| compound | symmetry | method | average volume per atom [Å³ per atom] | experiment |
|---|---|---|---|---|
| rock-salt barium sulfide | - | PBEsol+D3 | 31.4 | volume = 32.58 Å³/atom (diffraction) |
| HgZnTe$_{2}$ (mercury zinc telluride) | R3m | PET-OMat-S+D3(BJ) (machine-learned potential) | 31.6 | - |
| SeTeZr | P3m1 | PBE+D3(BJ) | 26.5 | - |
| CoNiCu | I4mm | PET-OMat-S (machine-learned potential) | 11.1 | - |
| CoNi$_{4}$Pt$_{2}$RuSi$_{8}$ | Cm | DFT-PBEsol | 12.8 | - |
| WMoTe$_{4}$ (tungsten molybdenum telluride) | Pm | PBE+D3(BJ) | 24.5 | - |
| TaAl12 | Im-3 | PET-OMat-S (machine-learned potential) | 17.3 | - |
| MnP-type PdSn | - | DFT-PBE | 20.0 | volume = 18.74 Å³/atom (diffraction) |
| CdSSeZn | P3m1 | PET-OMat-S (machine-learned potential) | 24.9 | - |
| cubic perovskite yttrium orthoaluminate | - | DFT-PBEsol | 10.0 | YAlO3 (P63/mmc): volume = 12.34 Å³/atom (diffraction) |
| lead sesquioxide | P2$_{1}$/c | PET-OMat-S (machine-learned potential) | 16.3 | volume = 15.28 Å³/atom (diffraction) |
| MgN$_{6}$Si$_{3}$Zn$_{2}$ | P31m | r2SCAN+D3(BJ)-ATM | 10.5 | - |
| Nb2W2S3Se4Te | Cm | r2SCAN+D3(BJ) | 21.0 | - |
| Si3C2Ge | I-4m2 | PET-OMat-S (machine-learned potential) | 13.4 | - |
| GaAlP$_{2}$ (gallium aluminum phosphide) | R3m | PET-OMat-S+D3(BJ) (machine-learned potential) | 20.2 | - |
| Mg4Ge2SnSiN8 | P1 | DFT-PBEsol | 12.0 | - |
| CaCdSi2O6 | C2/c | DFT (LDA) | 11.7 | - |
| HfFePb | P-62m | SevenNet-0 (machine-learned potential) | 19.5 | - |
| Ni-Pt compound NiPt | C2/m | PET-OMat-S (machine-learned potential) | 13.3 | - |
| Cu$_{2}$HfIn$_{2}$O$_{8}$Sn | Imm2 | DFT-PBEsol | 12.7 | - |
| Cd$_{2}$HgMgS$_{2}$Se$_{2}$ | Pm | DFT-PBEsol | 26.1 | - |
| Si3Ge | P-4m2 | PET-MAD-S 1.6 (machine-learned potential) | 20.8 | - |
| Ge$_{3}$Pd$_{4}$Si | I4mm | DFT (r2SCAN) | 15.4 | - |
| HfPdNi$_{2}$Ge$_{2}$ (hafnium palladium nickel germanide) | P4mm | SevenNet-l3i5 (machine-learned potential) | 14.9 | - |